{"formula": "cubic Ni₃Pd", "sg": "Fm3̄m", "case": "P = 4 GPa", "xc": "MACE-MPA-0 (machine-learned potential)", "remark": "without LO-TO splitting", "highest zone-center phonon [cm⁻¹]": 233}
{"formula": "trigonal Ga₃AlN₄", "sg": "P3m1", "xc": "GGA-PBE", "elastic Debye temperature [K]": 663.0}
{"formula": "monoclinic TiPtSe₄", "sg": "P2/m", "xc": "DFT-LDA", "remark": "doubtful", "density of states within about 0.2 eV of the Fermi level [states/eV per atom]": 0.342}
{"formula": "wurtzite magnesium telluride", "xc": "GGA-PBEsol", "volume [Å³ per atom]": 33, "experiment": "volume 32.42 Å³/atom (diffraction)"}
{"formula": "monoclinic SnWO₅", "sg": "Pm", "case": "+1.6% isotropic strain within the (001) plane", "xc": "GGA-PBEsol", "calculated band gap [eV]": 0.5}
{"formula": "rhombohedral magnesium tin nitride", "sg": "R3m", "case": "under uniaxial strain of +3% in the [0001] direction", "xc": "SevenNet-0+D3(BJ) (machine-learned potential)", "energy relative to the unstrained cell [meV/atom]": 7.924, "uniaxial stress, positive in tension [GPa]": 5.927}
{"formula": "tetragonal ZrSnO₄", "sg": "P4̄m2", "xc": "GW (G0W0@PBE)", "calculated band gap [eV]": 2.8}
{"formula": "orthorhombic Ta₂AuAg", "sg": "Pmmm", "xc": "WC", "formation energy [eV per atom]": 0.1}